[DFT-HSE06] trigonal AlGa2NSb2 in #156: atomic volume = 23.0 Å³/atom
[DFT-PBEsol] Nb3In in Pm-3n, -1% biaxial strain in the (110) plane: atomic volume = 18.2 Å³/atom [expt.: unstrained Nb3In (Pm-3n): volume 18.64 Å³/atom (diffraction)]
[DFT-PBEsol] monoclinic BGa2InSb4 in #6: atomic volume = 27.0 Å³/atom
[PET-OMAD-S (machine-learned potential)] Rb2NaCaF6 in Fm-3m, at 12 GPa: atomic volume = 14.2 Å³/atom
[DFT-PBEsol] rhombohedral silver(I) iodate in #160: atomic volume = 17.0 Å³/atom [expt.: AgIO3 (Pca21): volume 15.94 Å³/atom (diffraction)]
[DFT-PBEsol] tetragonal Nb3W2 in #139: atomic volume = 16.7 Å³/atom
[DFT-r2SCAN] orthorhombic GeSi5 in #44, +3% [001] uniaxial strain: atomic volume = 20.8 Å³/atom
[BEEF-vdW] spinel zinc gallium oxide in #227, +1.5% [110] uniaxial strain: atomic volume = 11.0 Å³/atom
[DFT (LDA)] SnSiO4 in Cmmm: atomic volume = 9.7 Å³/atom
[sX-LDA] trigonal S3Se3Sn2Zr in #156, pressure: 2 GPa: atomic volume = 22.4 Å³/atom
[vdW-DF2] SbSBr in C2/m: atomic volume = 30.9 Å³/atom [expt.: SbSBr (Pnma): volume 26.75 Å³/atom (diffraction)]
[PET-OMat-S (machine-learned potential)] In2Ga2SbAs3 in Cm: atomic volume = 28.2 Å³/atom
[r2SCAN+rVV10] SnMoS2Se2 in P3m1: atomic volume = 22.0 Å³/atom
[DFT-r2SCAN] trigonal CGaHfTa in #164: atomic volume = 15.1 Å³/atom
[MACE-MPA-0 (machine-learned potential)] moganite (SiO2) in C2/c: atomic volume = 13.8 Å³/atom [expt.: volume 12.67 Å³/atom (298 K, diffraction)]
[PET-OMat-S (machine-learned potential)] Ba3Mn2O8 in R-3m: atomic volume = 16.3 Å³/atom [expt.: volume 15.53 Å³/atom (295 K, diffraction)]
[DFT-HSE06] orthorhombic AlGa5P4Sb2 in #25, -0.75% (001) biaxial strain: atomic volume = 22.8 Å³/atom
[PBEsol+SOC] LaYCuZn in F-43m: atomic volume = 22.7 Å³/atom
[LAK] tetragonal ordered TaTiGe0.5Si0.5 in #99: atomic volume = 16.3 Å³/atom
[DFT-HSE06] cubic NPtV3 in #221: atomic volume = 11.7 Å³/atom
[DFT-PBEsol] trigonal GeINaO6 in #149, -2% (0001) biaxial strain: atomic volume = 12.4 Å³/atom
[PET-OMat-S (machine-learned potential)] hexagonal Rh3Zn in #187: atomic volume = 14.1 Å³/atom
[PET-OMat-S (machine-learned potential)] tetragonal BaFLaS2 in #129, +1% (100) biaxial strain: atomic volume = 26.9 Å³/atom
[DFT-HSE06] rhombohedral CdF6Si in #148: atomic volume = 13.4 Å³/atom
[DFT-PBEsol] hexagonal FTeY in #187: atomic volume = 20.3 Å³/atom
[DFT-HSE06] tetragonal Cd3SeSnTe3 in #123: atomic volume = 27.8 Å³/atom
[mBEEF] rammelsbergite (NiAs2) in Pnnm: atomic volume = 15.8 Å³/atom [expt.: volume 16.29 Å³/atom (diffraction)]
[PET-OMAD-S (machine-learned potential)] hexagonal GaSiZr in #187: atomic volume = 16.8 Å³/atom
[HSE06+D3] trigonal hafnium tungstate in #164, -0.8% (0001) biaxial strain: atomic volume = 16.6 Å³/atom
[BEEF-vdW] orthorhombic ordered Sr0.5Ca0.5Ir2Ge2 in #65, +0.5% (001) biaxial strain: atomic volume = 19.2 Å³/atom
[DFT-r2SCAN] orthorhombic As5Ta3 in #63 (remark: doubtful: this method may have relaxed the cell to another structure than the given one): atomic volume = 21.5 Å³/atom
[DFT-r2SCAN] Ba4Mg2BiAsSb2 in Pm: atomic volume = 37.1 Å³/atom